{"compound": "H2Cd2SiO5", "space_group": "Imm2", "method": "DFT (PBEsol)", "conduction-band effective mass [mₑ]": 0.39}
{"compound": "B1 HfN", "method": "DFT-LDA", "electronic density of states near the Fermi level (within about 0.2 eV) [states/eV per atom]": 0.293, "average electron speed at the Fermi level [10⁵ m/s]": 11.26, "G_Hill [GPa]": 176.4, "E_Hill [GPa]": 444.8, "elastic constant C11 [GPa]": 690.7, "elastic constant C12 [GPa]": 119.2, "observed": "shear modulus = 202 GPa (cubic), Young's modulus = 420 GPa (ceramic, 298 K, stoichiometric, porosity unknown), C11 = 679 GPa (rock salt), C12 = 119 GPa (295 K, neutron scattering)"}
{"compound": "HfTiO4", "space_group": "P-4m2", "method": "SevenNet-l3i5 (machine-learned potential)", "mean atomic volume [Å^3/atom]": 11}
{"compound": "MoRu2Ir2Al4", "space_group": "P3m1", "method": "r2SCAN meta-GGA", "density [g/cc]": 8.658, "avg. NN distance rNN [Å]": 2.488, "cell length a [Å]": 4.085, "lattice parameter c [Å]": 10.49, "Ir-site bond length averaged over the 8 nearest neighbours [Å]": 2.538}
{"compound": "ScHfCo2", "space_group": "Fm-3m", "method": "DFT (PBE)", "net spin moment [μB per atom]": 0.3}
{"compound": "Sn3SiGe4", "space_group": "Cm", "system": "+1% biaxial strain in the (001) plane", "method": "DFT (PBE)", "cell length a [Å]": 15.92, "cell parameter along the b axis [Å]": 4.337, "lattice parameter c [Å]": 7.389, "density [g/cc]": 4.965, "avg. NN distance rNN [Å]": 2.554, "shortest Sn–neighbor distance in the first coordination shell [Å]": 2.618}
{"compound": "La2O3", "space_group": "Pbcn", "method": "DFT-LDA", "remark": "doubtful: it includes the strain energy of another functional's geometry", "enthalpy of formation [eV atom⁻¹]": -3.7, "observed": "La2O3 (hexagonal, P-3m1): formation enthalpy = -1794.2 kJ/mol"}
{"compound": "Mg2Zn3O5", "space_group": "R3m", "system": "-2% (10-10) biaxial strain", "method": "rigid-ion Morse (force field)", "strain energy [meV/atom]": 4.890, "average in-plane normal stress (+ tensile, − compressive) [GPa]": -3.263}
{"compound": "hexagonal Rb3Bi", "method": "r2SCAN meta-GGA", "calculated band gap [eV]": 0.0}
{"compound": "CsTiBr3", "space_group": "P63/mmc", "system": "+1% (0001) biaxial strain", "method": "PW91", "remark": "doubtful: the k-mesh, or the interpolation on it, may be too coarse", "net spin moment [μB per atom]": 0.3}
{"compound": "raspite (PbWO4)", "space_group": "P21/c", "system": "+1% uniaxial strain along [100]", "method": "HSE06 hybrid DFT", "calculated band gap [eV]": 3.7, "observed": "unstrained PbWO4 (P21/c): optical gap = 3.75 eV (6 K, exciton band from reflectance with Kramers-Kronig analysis)"}
{"compound": "RuMnO4", "space_group": "Cmmm", "method": "DFT (PBEsol)", "remark": "doubtful", "cell length a [Å]": 6.280, "cell parameter along the b axis [Å]": 6.371, "lattice parameter c [Å]": 2.913, "density [g/cc]": 6.269, "avg. NN distance rNN [Å]": 1.891}
{"compound": "LiNiGaCl6", "space_group": "P-31c", "method": "DFT (PBEsol)", "remark": "not the ground state", "mean atomic volume [Å^3/atom]": 19}
{"compound": "ZrSnSe4", "space_group": "P2/m", "method": "PBE+D3(BJ)", "shortest Se–neighbor distance in the first coordination shell [Å]": 2.686, "longest Se–X distance (X = first-shell neighbor) [Å]": 2.801}
{"compound": "Ga5P2As3", "space_group": "Cm", "system": "[100] axis strained uniaxially by +3%", "method": "DFT (PBEsol)", "calculated smallest valence-to-conduction band gap at the same k-point [eV]": 0.674, "observed": "unstrained GaAs0.6P0.4 (alloy, F-43m): band gap = 1.91 eV (300 K)"}
{"compound": "Au3Ag", "space_group": "Pm-3m", "system": "constrained to the Au3Zn lattice", "method": "DFT (PBEsol)", "avg. NN distance rNN [Å]": 2.844, "Ag-site bond length averaged over the 12 nearest neighbours [Å]": 2.844}